Computed values

Calculations on MnCoPtNi [Pmmm] (+3% biaxial strain in the (001) plane, other dimensions held) with DFT-PBEsol yield a mean Fermi speed of 2.726 10⁵ m/s and a maximum local spin moment of 3.187 Bohr magnetons. Calculations on L10 NiCu [P4/mmm] with DFT-PBE yield a mean Fermi speed of 2.716 10⁵ m/s. With DFT-PBEsol, we obtain for intermetallic In2AuSn [P3m1] (remark: doubtful) a mean Fermi speed of 8.809 10⁵ m/s. With DFT (LDA), we obtain for TiS2 (titanium disulphide) [P-3m1] (+2.4% biaxial strain parallel to (0001)) a mean Fermi speed of 3.266 10⁵ m/s, an E(ε) − E(0) of 11.51 meV atom⁻¹ and a mean in-plane normal stress in the tension-positive convention of 4.285 GPa. Calculations on HfTe2 (hafnium(IV) telluride) [P-3m1] with DFT (LDA) (remark: doubtful) yield a mean Fermi speed of 5.200 10⁵ m/s. Calculations on Hg (quicksilver) [P6/mmm] (uniaxial ε_[0001] = +1.6%, ε⊥ = 0) with DFT-r2SCAN yield a mean Fermi speed of 9.834 10⁵ m/s, an E(ε) − E(0) of 0.499 meV atom⁻¹ and an applied uniaxial stress (σ > 0 for tension) of 0.466 GPa. With SCAN, we obtain for AuSbS2 [C2/m] (remark: doubtful) a mean Fermi speed of 8.837 10⁵ m/s. With PW91, we obtain for CdMg [P-6m2] (remark: doubtful) a mean Fermi speed of 10.87 10⁵ m/s. With DFT-PBEsol, we obtain for CdSiSb2 [P4/mmm] (in the CuSiSb2 lattice) (remark: doubtful) a mean Fermi speed of 10.43 10⁵ m/s. With DFT-PBE, we obtain for CsCl-type RhMg (remark: doubtful) a mean Fermi speed of 4.689 10⁵ m/s. With DFT-PBE, we obtain for Ti2SiGe [P2/m] (uniaxial ε_[100] = -3.6%, ε⊥ = 0) (remark: doubtful) a mean Fermi speed of 3.442 10⁵ m/s. With DFT-PBE, we obtain for Heusler MnCo2Sb [Fm-3m] a mean Fermi speed of 5.149 10⁵ m/s and a maximum local spin moment of 3.366 Bohr magnetons. With PW91, we obtain for copper bismuth telluride (CuBiTe2) [P3m1] (remark: doubtful) a mean Fermi speed of 3.634 10⁵ m/s. With DFT-r2SCAN, we obtain for intermetallic Co2FeAl [P4/mmm] a mean Fermi speed of 6.102 10⁵ m/s and a maximum local spin moment of 2.980 Bohr magnetons. In experiments on CoFe0.5Al0.5 (Pm-3m), the ordered moment is 2.68 μB (film, 10 nm, for Fe, 300 K, XMCD sum rules). Calculations on NaTiNBr [R3m] (+1.5% biaxial strain parallel to (0001)) with DFT-PBEsol yield a mean Fermi speed of 1.519 10⁵ m/s, a maximum local spin moment of 0.688 Bohr magnetons, an E(ε) − E(0) of 4.054 meV atom⁻¹ and a mean in-plane normal stress in the tension-positive convention of 3.077 GPa. Calculations on hexagonal close-packed iridium (at p = 5 GPa) with WC (remark: doubtful) yield a mean Fermi speed of 5.380 10⁵ m/s.